{"compound": "zinc blende BP", "method": "DFT-PBEsol", "volume per atom [A^3/atom]": 12, "lab value": "volume 11.77 Å³/atom (diffraction)"}
{"compound": "H4SnNCl3", "space_group": "R3, rhombohedral", "system": "at a pressure of 4.5 GPa", "method": "rVV10", "volume per atom [A^3/atom]": 17}
{"compound": "ScLuTe2BrCl", "space_group": "Pmm2, orthorhombic", "method": "rVV10", "volume per atom [A^3/atom]": 32}
{"compound": "HfMo5", "space_group": "P4/mmm", "method": "BEEF-vdW", "volume per atom [A^3/atom]": 17}
{"compound": "GaNaH2", "space_group": "Cmcm, orthorhombic", "method": "DFT (r2SCAN)", "volume per atom [A^3/atom]": 14}
{"compound": "PtLa", "space_group": "P6_3/mmc, hexagonal", "method": "DFT (r2SCAN)", "volume per atom [A^3/atom]": 27}
{"compound": "VP2", "space_group": "C2/m, monoclinic", "method": "r²SCAN+SOC", "volume per atom [A^3/atom]": 14}
{"compound": "TiCs2TeO6", "space_group": "Fm-3m, cubic", "method": "DFT-PBEsol", "volume per atom [A^3/atom]": 13}